{"formula": "monoclinic In4N3Br3", "sg": "Cm, #8", "xc": "DFT-PBEsol", "volume [Å³/atom]": 22.2}
{"formula": "monoclinic In3Se2S", "sg": "Cm, #8", "xc": "PET-OMAD-S+D3(BJ) (machine-learned potential)", "volume [Å³/atom]": 26.4}
{"formula": "cubic In", "sg": "Im-3m, #229", "observed": "In (I4/mmm): volume = 26.02 Å³/atom (diffraction)", "xc": "DFT-PBE", "volume [Å³/atom]": 27.8}
{"formula": "monoclinic ZnWO4", "sg": "P2/c, #13", "observed": "volume = 11.03 Å³/atom (diffraction)", "xc": "MACE-MPA-0 (machine-learned potential)", "volume [Å³/atom]": 11.6}
{"formula": "monoclinic CSi5", "sg": "C2/m, #12", "xc": "MACE-MPA-0 (machine-learned potential)", "volume [Å³/atom]": 16.9}
{"formula": "hexagonal LuS", "sg": "P63/mmc, #194", "observed": "LuS (Fm-3m): volume = 18.85 Å³/atom (diffraction)", "xc": "DFT-PBEsol", "volume [Å³/atom]": 19.1}
{"formula": "monoclinic Ge9SnSi2", "sg": "Cm, #8", "xc": "DFT-r2SCAN", "volume [Å³/atom]": 23.2}
{"formula": "hexagonal Be3LaYAs4", "sg": "P-6m2, #187", "xc": "DFT-PBEsol", "volume [Å³/atom]": 22.4}